HSE gives rhombohedral Ca3Mg2O2N2 (R-3m) an electronic permittivity of 4.08, a lowest optical vibration at Γ of 129 cm⁻¹ and a highest vibration at Γ, with the longitudinal shift of 663 cm⁻¹.
Experiment gives Sr2TiO4 (I4/mmm) an electronic permittivity of 4.5 (powder, infrared reflectivity fit). HSE predicts that Ruddlesden-Popper Sr2TiO4 (I4/mmm) has an electronic permittivity of 4.21, a lowest optical vibration at Γ of 115 cm⁻¹, a highest vibration at Γ, with the longitudinal shift of 729 cm⁻¹, a static birefringence of 4.95 and a lowest polar vibration of 127 cm⁻¹.
In the lab, WO3 (P21/c) shows an electronic permittivity of 5 (300 K). r²SCAN predicts that trigonal WO3 (tungsten(VI) oxide) (P31m) has an electronic permittivity of 4.74, a lowest optical vibration at Γ of 78 cm⁻¹ and a mean frequency of the polar vibrations of 222 cm⁻¹.
r²SCAN gives rhombohedral LuB3O6 (R3c) an electronic permittivity of 2.89, a lowest optical vibration at Γ of -45 cm⁻¹ and a highest vibration at Γ, with the longitudinal shift of 1527 cm⁻¹.